Computed values

At the HSE06@PBE level, the tungsten molybdenum sulfide W2MoS6 (space group Cm) shows a computed energy gap of 1.35 eV. At the DFT (PBE) level, the (010) surface of Ga3PSb2 (space group Imm2) (12.7 Å film) shows a computed energy gap of 0.24 eV. At the HSE06@PBE level, boron nitride (space group P-6m2) shows a computed energy gap of 5.68 eV. In the lab, it shows an optical gap of 6.04 eV (deep-UV cryogenic micro-photoluminescence of the exciton). At the DFT (PBE) level, β-GaAlO3 shows a computed energy gap of 3.40 eV. Experimentally, GaAlO3 (alloy, R-3c) has a band gap of 6.45 eV (film, XPS energy-loss onset). At the HSE06@PBE level, a sheet of cadmium chloride (space group R-3m) (3-layer-thick film) shows a computed energy gap of 5.01 eV. As measured, bulk CdCl2 (R-3m) has a band gap of 6.4 eV (single crystal, near-normal-incidence reflectance). According to PBE+D3, Al3Ga2P2As3 (space group Cm) has a computed energy gap of 1.47 eV. At the DFT (PBEsol) level, the (010) surface plane of sodium cobalt ruthenium oxide Na2CoRuO4 (space group C2/m) (d_slab = 6.1 Å) shows a computed energy gap of 0.00 eV. According to DFT (PBE), the bismuth antimonide BiSb3 (space group Fm-3m) has a computed energy gap of 0.00 eV. According to r2SCAN+D3(BJ)-ATM, the strontium zirconium titanium oxide Sr2ZrTiO6 (space group I4/m) has a computed energy gap of 3.13 eV. According to HSE06@PBE, CdInGaO4 (space group Imma) has a computed energy gap of 2.42 eV. At the r2SCAN meta-GGA level, the (110) surface plane of zinc-blende cadmium telluride (d_slab = 11.7 Å) shows a computed energy gap of 1.67 eV. In experiments on bulk CdTe (zinc blende, F-43m), the band gap is 1.5 eV. According to r2SCAN+rVV10, Al3Ba3Si2Ge (space group R32) has a computed energy gap of 0.00 eV. At the DFT (PBEsol) level, the (010) surface plane of strontium phosphide Sr3P4 (space group Fdd2) (d_slab = 8.6 Å) shows a computed energy gap of 0.99 eV. At the r2SCAN meta-GGA level, ordered Hf0.25Zr0.75Al3 (space group Amm2) shows a computed energy gap of 0.00 eV. At the r2SCAN meta-GGA level, the (110) surface plane of RuCoNiAl intermetallic (space group F-43m) (d_slab = 6.1 Å) shows a computed energy gap of 0.00 eV. At the DFT (PBE) level, Hf3TiO8 (space group Immm) shows a computed energy gap of 2.51 eV. At the HSE06@PBE level, the (100) surface of CsAuBr3 perovskite (space group I4/mmm) (15.9 Å film) shows a computed energy gap of 1.71 eV. As measured, bulk CsAuBr3 (distorted perovskite, I4/mmm) has an optical gap of 1.6 eV (optical reflectivity). At the r2SCAN meta-GGA level, a (0001) film of calcium magnesium antimonide CaMg2Sb2 (around 8 angstroms thick, outermost magnesium swapped out for lead) shows a computed energy gap of 0.16 eV. According to PW91, Pt3Au intermetallic (space group C2/c) has a computed energy gap of 0.00 eV. According to HSEsol, a sheet of Pt2Hf2SeS3Te4 (remark: doubtful: the step to a band edge, which was taken from another method's bands, may not hold here) has a computed energy gap of 0.27 eV. According to DFT (PBE), Na3SbSe2S2 (space group Fmm2) has a computed energy gap of 1.38 eV. At the HSE06 hybrid DFT level, CdMgTeSe (space group I212121) shows a computed energy gap of 2.18 eV. According to HSE06@PBE, the (11-20) surface plane of ordered Mg0.5Zn0.5Te (space group P3m1) (d_slab = 8.9 Å) has a computed energy gap of 2.97 eV. According to RPBE, the (100) surface plane of TaV intermetallic (space group P21/m) (d_slab = 5.5 Å) has a computed energy gap of 0.00 eV. According to PBE0, cesium lithium chromate (space group F-43m) has a computed energy gap of 5.03 eV. According to TPSS, the (110) surface plane of ThPdSn intermetallic (space group F-43m) (d_slab = 14.2 Å) (remark: doubtful: the gap is so narrow that the bands may be crossed or inverted) has a computed energy gap of 0.06 eV. According to PBE+D3(BJ), the (110) surface plane of LaSO (space group Cmce) (d_slab = 10.9 Å) has a computed energy gap of 1.81 eV. Experimentally, LaSO (Cmce) has an optical gap of 2.56 eV (the onset of absorption within the sulphur pairs, at an unstated temperature, by diffuse reflectance, on a powder). At the HSE06@PBE level, diamond cubic Si (space group Fd-3m) shows a computed energy gap of 1.13 eV. Experimentally, it has a band gap of 1.1 eV (crystalline). At the DFT (PBE) level, the (11-20) surface plane of NbSiC2 (space group P3m1) (d_slab = 4.8 Å) shows a computed energy gap of 0.00 eV. According to PBE+D3(BJ), the silver lithium sulfide Ag3LiS2 (space group Ibam) has a computed energy gap of 1.50 eV. According to mBJ, alpha-cristobalite germania has a computed energy gap of 5.83 eV. In the lab, GeO2 (rutile, P42/mnm) shows a band gap of 4.68 eV. According to DFT (PBEsol), the (110) surface of NbP (space group I41md) (3.5 Å film) has a computed energy gap of 0.00 eV. Experiment gives bulk NbP (non-centrosymmetric tetragonal, I41md) a band gap of 0 eV (metallic, no gap).